Computed values

yttrium chromate(V) in I4₁/amd
functional: vdW-DF3-opt2
net magnetic moment μ: 0.2 μB per atom

PrFe₄P₁₂ in Im-3
functional: MS2
isotropic modulus of rigidity: 128 GPa
polycrystalline Young's modulus E: 303 GPa
isotropic Poisson ratio ν: 0.184
elastic modulus C11: 342 GPa
elastic modulus C12: 68.6 GPa
elastic modulus C13: 68.6 GPa

YFe3 in R-3m
functional: revPBE+D3
average volume per atom: 15 A^3/atom

zinc-blende aluminium nitride
functional: r2SCAN
highest Γ phonon frequency (with NAC): 911 cm-1
longitudinal-optical (LO) phonon frequency at the Brillouin zone center: 911 cm-1
experiment: zone-centre LO phonon 902 cm⁻¹ (zincblende)

yttrium tetraboride in P4/mbm
functional: revTPSS
unit-cell parameter a: 7.076 Å
c-axis length: 3.998 Å
experiment: a = 7.086, c = 4.012 Å (tetragonal)

ThSi2-type BaGe2 in I41/amd
functional: revPBE+D3
calculated E_g: 0.0 eV
experiment: BaGe2 (orthorhombic, Pnma): band gap 1.0 eV

γ-titanium monoaluminide in P4/mmm
functional: revPBE+D3
isotropic modulus of rigidity: 80.5 GPa
polycrystalline Young's modulus E: 200 GPa
isotropic Poisson ratio ν: 0.241
elastic modulus C11: 230 GPa
elastic modulus C12: 59.4 GPa
elastic modulus C13: 97.4 GPa
experiment: TiAl (L1_0 (gamma), P4/mmm): Young's modulus 174.1 GPa (polycrystal, 298 K, single-phase, composition off-stoichiometric, electropolished, tensile test); TiAl (γ, P4/mmm): shear modulus 70.1 GPa, Poisson's ratio 0.238

iridium(IV) selenide in Pnma
functional: HSE06+D3
unit-cell parameter a: 20.646 Å
lattice constant b: 3.714 Å
c-axis length: 5.865 Å
experiment: a = 20.94, b = 3.74, c = 5.93 Å (diffraction, on the paper's own axes)

barium gadolinium niobate double perovskite in I4/m
functional: r2SCAN
net magnetic moment μ: 0.7 μB per atom

niobium(V) fluoride in C2/m
functional: OFR2
unit-cell parameter a: 9.488 Å
lattice constant b: 14.292 Å
c-axis length: 5.015 Å
β angle: 97.68 degrees
experiment: a = 9.486, b = 14.297, c = 4.989 Å (single crystal, 100 K, single-crystal XRD, on the paper's own axes)

GdScS3 in Pnma
functional: HSE06
calculated E_g: 2.8 eV
experiment: band gap 2.1 eV (optical band gap)

cubic barium difluoride
functional: vdW-DF2
average volume per atom: 21 A^3/atom
experiment: volume 19.86 Å³/atom (diffraction)

Mg₄₈Si₃₄O₈₅(OH)₆₂ in Pm
functional: r2SCAN+rVV10
calculated E_g: 5.0 eV

orthorhombic silicon(IV) selenide
functional: optB86b-vdW
unit-cell parameter a: 5.969 Å
lattice constant b: 9.457 Å
c-axis length: 5.891 Å
experiment: a = 6.003 Å (quoted from Pearson's Handbook, on the paper's own axes)

1T-nickel ditelluride in P-3m1
functional: r2SCAN+D4
ΔE_f: -0.2 eV atom⁻¹
experiment: formation enthalpy -21 kcal/mol (298 K)

PbCu₂O₂ in C2/c
functional: PBE0
unit-cell parameter a: 8.256 Å
lattice constant b: 8.469 Å
c-axis length: 5.981 Å
β angle: 132.12 degrees
experiment: a = 8.223, b = 8.289, c = 6.015 Å (diffraction, on the paper's own axes)